Computed values

Zn8Au3Y3 (space group C2/m, No. 12)
functional: DFT (r2SCAN)
shear modulus: 33.8 GPa
Young's modulus E: 91.0 GPa
Poisson ratio (ν): 0.35
calculated density: 9.05 g/cm^3
bulk modulus of elasticity: 98.8 GPa
universal anisotropic index: 1.2

Cu5RuY6 (space group Cmmm, No. 65)
functional: DFT (r2SCAN)
shear modulus: 36.7 GPa
Young's modulus E: 95.6 GPa
Poisson ratio (ν): 0.30
calculated density: 6.40 g/cm^3
bulk modulus of elasticity: 80.1 GPa
universal anisotropic index: 0.00

FeAsP (space group Pmn2_1, No. 31)
functional: DFT (r2SCAN)
shear modulus: 145 GPa
Young's modulus E: 338 GPa
Poisson ratio (ν): 0.16
calculated density: 6.50 g/cm^3
bulk modulus of elasticity: 165 GPa
universal anisotropic index: 0.42

InZn2AsO6 (space group C2/c, No. 15)
functional: DFT (r2SCAN)
shear modulus: 58.4 GPa
Young's modulus E: 156 GPa
Poisson ratio (ν): 0.34
calculated density: 6.12 g/cm^3
bulk modulus of elasticity: 156 GPa
universal anisotropic index: 1.6

C12H14Cu3I3N4S (space group P-1, No. 2)
functional: r2SCAN+rVV10
shear modulus: 6.1 GPa
Young's modulus E: 16.1 GPa
Poisson ratio (ν): 0.33
calculated density: 2.88 g/cm^3
bulk modulus of elasticity: 14.6 GPa
universal anisotropic index: 2.6

MoTaC (space group P3m1, No. 156)
functional: DFT (r2SCAN)
shear modulus: 159 GPa
Young's modulus E: 400 GPa
Poisson ratio (ν): 0.26
calculated density: 12.2 g/cm^3
bulk modulus of elasticity: 275 GPa
universal anisotropic index: 0.27

Al2Pd8Mg (space group Immm, No. 71)
functional: DFT (r2SCAN)
shear modulus: 47.5 GPa
Young's modulus E: 129 GPa
Poisson ratio (ν): 0.36
calculated density: 9.31 g/cm^3
bulk modulus of elasticity: 151 GPa
universal anisotropic index: 0.59

Ru3Ba4O10 (space group I4/mmm, No. 139)
functional: DFT (r2SCAN)
shear modulus: 75.9 GPa
Young's modulus E: 194 GPa
Poisson ratio (ν): 0.28
calculated density: 7.09 g/cm^3
bulk modulus of elasticity: 144 GPa
universal anisotropic index: 0.25
measured: Ru3Ba4O10 (Cmce): bulk modulus 113.3 GPa (X-ray diffraction to 5.4 GPa)

GaPdSr2 (space group R3m, No. 160)
functional: r2SCAN+rVV10
shear modulus: 6.6 GPa
Young's modulus E: 18.2 GPa
Poisson ratio (ν): 0.37
calculated density: 4.38 g/cm^3
bulk modulus of elasticity: 19.3 GPa
universal anisotropic index: 2.0

Al2Pt5La (space group Immm, No. 71)
functional: DFT (r2SCAN)
shear modulus: 62.4 GPa
Young's modulus E: 166 GPa
Poisson ratio (ν): 0.33
calculated density: 13.8 g/cm^3
bulk modulus of elasticity: 162 GPa
universal anisotropic index: 0.35

HfTi4Zn5 (space group P4/mmm)
functional: DFT (r2SCAN)
shear modulus: 56.7 GPa
Young's modulus E: 146 GPa
Poisson ratio (ν): 0.29
calculated density: 7.37 g/cm^3
bulk modulus of elasticity: 118 GPa
universal anisotropic index: 3.3

BiAg5Se4 (space group Immm, No. 71)
functional: DFT (r2SCAN)
shear modulus: 12.7 GPa
Young's modulus E: 35.4 GPa
Poisson ratio (ν): 0.40
calculated density: 7.31 g/cm^3
bulk modulus of elasticity: 58.3 GPa
universal anisotropic index: 1.5